First-principles data

niobium carbide NbC (P63/mmc)
functional: WC
density of states within about 0.4 eV of the Fermi level: 0.469 states/eV per atom

Ti3Nb2CN4 (Cm)
functional: r2SCAN
density of states within about 0.4 eV of the Fermi level: 0.384 states/eV per atom

silver bismuth chloride AgBiCl4, 2D sheet
functional: LAK
electron affinity: 4.36 eV

Mg2SnSiN4 (I-4), copper at the magnesium position (site 1 of 2), 1 in every 8 substituted
functional: PBEsol
net spin moment of the cell: 0.999 μB
largest spin moment on one atom: 0.454 μB

Al2B3N2P3 (Cm)
functional: LDA
mean distance from Al to its 3 nearest neighbours: 2.154 Å

BiSbSeTe2, 2D sheet
functional: r2SCAN
remark: doubtful
ionization potential: 5.22 eV

gallium aluminum sulfide GaAlS3 (C2/m), (0 0 1) slab, slab thickness = 20.6 Å
functional: HSE06@PBE
computed band gap: 2.31 eV

Mg3CdZn2O6 (P3m1), Ni substituting for Zn (site 1 of 2), 1 in 6
functional: LDA
remark: doubtful: the moment doesn't fit the electron count, so bands are partly filled on this k-mesh
net spin moment of the cell: 2.125 μB
largest spin moment on one atom: 1.520 μB

gallium aluminum antimonide GaAlSb2 (R3m), (11-20) slab, slab thickness = 13.2 Å
functional: HSE06@PBE
electron affinity: 3.76 eV

Si2N2O (Cmc21), neutral nitrogen monovacancy, 30-atom supercell, elemental reference states
functional: PBEsol
formation energy: 5.64 eV

Ta (Im-3m), (1 1 0) slab, slab thickness = 13.9 Å
functional: LDA
computed band gap: 0.00 eV
observed: bulk Ta (Im-3m): band gap 0 eV (a metal, no gap)

titanium molybdenum nitride TiMoN (Imma), (1 1 0) slab, slab thickness = 7.4 Å
functional: LDA
computed band gap: 0.00 eV

211 MAX phase V2AlC, (10-10) slab, slab thickness = 10.0 Å
functional: r2SCAN
surface energy: 3.28 J/m2

zinc-blende AlSb
functional: LDA
lattice constant a: 6.130 Å
observed: a = 6.136 Å (zincblende, 298 K)

PtPdGeSi (Pmc21), (0 1 0) slab, slab thickness = 18.3 Å
functional: revPBE
density of states within about 0.2 eV of the Fermi level: 0.320 states/eV per atom

sodium lithium tantalum oxide NaLiTa2O6 (R3)
functional: MACE-MPA-0+D3(BJ) (machine-learned potential)
shear modulus (Hill average): 79.07 GPa
Young's modulus (Hill average): 195.7 GPa
elastic constant C11: 229.9 GPa
elastic constant C12: 56.77 GPa
elastic constant C13: 79.96 GPa
elastic constant C33: 227.2 GPa

tantalum niobium carbide TaNbC2 (P-6m2), neutral tantalum monovacancy, 32-atom supercell, elemental reference states
functional: PET-OMAD-S (machine-learned potential)
formation energy: 5.17 eV

perovskite CaMnO3 (Pnma), (1 0 0) slab, slab thickness = 10.6 Å
functional: LDA
remark: not the ground state
ionization potential: 5.43 eV

Si3C (R3m), Al substituting for Si (next to 3 C), 1 in 21
functional: SCAN
density of states within about 0.4 eV of the Fermi level: 0.131 states/eV per atom

SnGe (P-3m1)
functional: SCAN
density of states within about 0.4 eV of the Fermi level: 0.070 states/eV per atom

iron nickel phosphide FeNiP4 (P2/m), (1 1 0) slab, slab thickness = 5.0 Å
functional: PET-OMat-S (machine-learned potential)
surface energy: 0.71 J/m2

calcium zirconium oxide CaZrO3 (P3m1), (11-20) slab, slab thickness = 5.3 Å
functional: rigid-ion Morse (force field)
surface energy: 1.45 J/m2

intermetallic PdAu (R-3m), (11-20) slab, slab thickness = 9.8 Å
functional: LDA
work function: 5.42 eV

2H-WTe2, 2D sheet, 3-layer slab
functional: LDA
electron affinity: 3.97 eV